First-principles data

alpha-NiS by OFR2 → volume 13 Å³/atom [lab value: volume = 13.71 Å³/atom (300 K, diffraction)]
tetragonal CsAuBr3 perovskite in I4/mmm by RPBE → volume 44 Å³/atom